[BEEF-vdW] Ni2AuAg in No. 225, on the lattice of Ni2AuSn: net magnetization = 0.13 μB/atom
[N12] Cu4MnSe4 in No. 121, at 16 GPa: net magnetization = 0.33 μB/atom
[HSE06] ScNiF6 in No. 148: net magnetization = 0.38 μB/atom
[r2SCAN] Cd2MnS3 in No. 186, +3% biaxial strain in the (11-20) plane, other dimensions held (remark: not the ground state): net magnetization = 0.83 μB/atom
[LDA] Co3PtMn4 in Im-3m: net magnetization = 2.07 μB/atom
[LDA] FeCo2AlC in No. 123, -2% biaxial strain in the (100) plane: net magnetization = 0.01 μB/atom
[HSE06] NaLi2Ce3S6 in C2/m: net magnetization = 0.25 μB/atom
[PBEsol] FrFeF6 in No. 166: net magnetization = 0.38 μB/atom
[PBEsol] CmPt2 in No. 227: net magnetization = 2.31 μB/atom
[LDA] NiPt3Au4 in No. 166 (remark: doubtful): net magnetization = 0.07 μB/atom
[PBEsol] CrFeCoSn in No. 216: net magnetization = 0.75 μB/atom
[HSE06] Cu3Au-type MnPt3: net magnetization = 1.26 μB/atom; vs lab value: saturation moment per atom = 1.01 μB
[HSE06] MnAl in No. 123: net magnetization = 1.84 μB/atom
[r2SCAN] HfRh2Fe in P4/mmm (remark: not the ground state): net magnetization = 0.95 μB/atom
[r2SCAN] Fe2Co in I4/mmm, at 12 GPa: net magnetization = 2.44 μB/atom
[HSE06] Co4Cu5 in No. 139: net magnetization = 0.88 μB/atom